DFT results

compound, symmetry, method, remark, result, experiment
C12H15BrN2O2, P21/m, r2SCAN+rVV10, -, V/N 8.6 Å^3/atom, -
Tl2Mn3Br8, C2/m, r2SCAN+U+rVV10, -, V/N 31.6 Å^3/atom, -
TiLuO3, Cc, r2SCAN+U, -, bulk modulus B 167 GPa, -
In5AgTe8, F-43m, HSE, -, calculated fundamental gap including spin–orbit effects 0.00 eV, "In5AgTe8 (alloy, I-42m): band gap 0.99 eV (UV-vis absorption)"
Bi3Ca, P-1, r2SCAN+rVV10, -, bare Drude plasma energy 3.44 eV; lowest bare plasma energy over all polarisations 2.03 eV; energy of the lowest plasmon mode 13.02 eV; Q_LSP (−ε′/ε″) at 633 nm 0.11; absorptance averaged over the solar spectrum in the opaque limit 40 %; luminous transmittance T_lum for a 10 nm thin film 18 %, -
Al2Ni4LaCa2, C2/m, r²SCAN, "metallic, and in good metals electrons carry most of the heat", Pugh's ratio B/G 2.56; speed of longitudinal sound waves 4.65 km s⁻¹; transverse elastic wave velocity vt 2.36 km s⁻¹; average speed of sound 2.64 km s⁻¹; Debye characteristic temperature 295 K; minimum lattice thermal conductivity κ_min 0.73 W/m·K, -
TaNiCu2O6, P1, r2SCAN+U, -, depth of the other spin channel's band edge below the valence band maximum 0.09 eV; width of the fully spin-polarized energy window above the CBM 0.84 eV, -
RuNa2H6, Cmcm, r2SCAN+SOC, -, spin splitting ΔEVB 0.00 meV; valence-band spin-splitting strength αv 0.00 eV Å; conduction-band spin splitting Δc 0.00 meV; spin-splitting coefficient α for conduction electrons 0.00 eV Å, -
InScZnO4, Imma, HSE, -, calculated smallest direct gap 4.15 eV; calculated fundamental gap including spin–orbit effects 4.06 eV, -
Zn3LaP3, P63/m, r²SCAN, -, centroid of the occupied P 3p PDOS (E_VBM = 0) -2.75 eV, -
Pt3MnCa2Ge4, P-4m2, r²SCAN, -, average volume of calcium atoms by Bader partitioning 13.7 Å³; average volume of manganese atoms by Bader partitioning 13.9 Å³; average volume of platinum atoms by Bader partitioning 25.2 Å³; average volume of germanium atoms by Bader partitioning 17.8 Å³, -
Ru12Y2Si7, P-6, r²SCAN, -, DOS(EF) 0.90 per eV per atom, -